Calculated properties

Sn2Si2SbPAs2 (C2) by AM05 → theoretical energy gap 0.0 eV
Zr3TiTe8 (C2/m) by HSE06 → theoretical energy gap 0.0 eV
RuRhCo2Al4 (I4/mmm) by HSE06 → theoretical energy gap 0.0 eV
C2I4O2Pt2 (C2/c), +1.6% (010) biaxial strain, out-of-plane dimension fixed by sX-LDA → theoretical energy gap 2.1 eV
Rh3Co (P63/mmc) by r2SCAN-L → theoretical energy gap 0.0 eV
Ti2TaIr (Ama2) by SCAN → theoretical energy gap 0.0 eV
alpha-Pt2Si, +2% [110] uniaxial strain, lateral dimensions fixed by LDA → theoretical energy gap 0.0 eV
HBr (I4mm) by GW (G0W0 from PBE) → theoretical energy gap 7.1 eV
Ga2Se3 (P61), +1% (10-10) biaxial strain, out-of-plane dimension fixed by HSE06 → theoretical energy gap 1.9 eV; vs observed: unstrained Ga2Se3 (phase not stated): band gap = 1.9 eV
Mg6MnAs2 (P-62m), -1.5% uniaxial strain along [0001] by HSE06 → theoretical energy gap 0.0 eV
Pb4Cd2TeSSe4 (C2), -1.6% biaxial strain in the (100) plane by r²SCAN → theoretical energy gap 0.4 eV
Na4C4P3N (Amm2) by CAM-B3LYP → theoretical energy gap 6.3 eV
C3H5NS2 (P-1) by HSE06+D3 → theoretical energy gap 4.0 eV
Ge2MgSSe2 (P-3m1) by WC → theoretical energy gap 0.4 eV
SrClI (C2/m), on the lattice of CaClI by r2SCAN+D3(BJ) → theoretical energy gap 4.4 eV
Mg2ZrTiO6 (R3), -1.2% isotropic strain within the (11-20) plane by GW (G0W0 from PBEsol) → theoretical energy gap 5.7 eV
HfGeSi2O8 (P3) by optB88-vdW → theoretical energy gap 4.8 eV
Mo3Pt12Al (P4/mmm) by r²SCAN → theoretical energy gap 0.0 eV
Sn4SSe6Te (P3m1), +4.5% strain applied along the [11-20] axis by HSE06+D3(BJ) → theoretical energy gap 0.0 eV
SiTe (Imma), with the lattice vectors of SiSe by HSE06+D3(BJ) → theoretical energy gap 0.0 eV; vs observed: unstrained SiTe (amorphous): optical gap = 1.24 eV (mobility edge to mobility edge transition, pump-probe reflectivity)
KScBi2O6 (R3), ordered R3 structure with 100% unlike-atom pairs by sX-LDA → theoretical energy gap 1.3 eV
C2H6Zn (P21/c), at 1 GPa by DD-r2SCANH → theoretical energy gap 7.0 eV
C7H4Cl2O (P21), +3% isotropic strain within the (001) plane by HSE06+D3 → theoretical energy gap 3.9 eV
AuCl3 (P21/c), +2.25% (001) biaxial strain, out-of-plane dimension fixed by revPBE0 → theoretical energy gap 3.2 eV
CGa4I6O (R3m), 1 GPa by HSE06+D3 → theoretical energy gap 2.2 eV
Cu2HgSnS2Se2 (Ama2) by HSE06 → theoretical energy gap 0.3 eV
Bi2O2ClBr, freestanding sheet, biaxial in-plane strain ε = +1% by HSE06 → theoretical energy gap 3.4 eV
Hf5Pt3 (P-4m2) by HSE12s → theoretical energy gap 0.0 eV
hexagonal delafossite ScCuO2 by r²SCAN → theoretical energy gap 2.6 eV; vs observed: ScCuO2 (phase not stated): optical gap = 3.3 eV
chalcopyrite AgGaS2 (I-42d), +1.6% biaxial strain in the (110) plane by GLLB-SC → theoretical energy gap 2.2 eV; vs observed: unstrained AgGaS2 (I-42d): band gap = 2.64 eV (300 K, direct, absorption)
Sr2Ta2O7 (Cmc21), +1% biaxial strain in the (001) plane by M06-SX → theoretical energy gap 4.9 eV; vs observed: unstrained Sr2Ta2O7 (Cmcm): band gap = 4.6 eV
Au2Sn3Pb (P42/mcm) by r²SCAN → theoretical energy gap 0.0 eV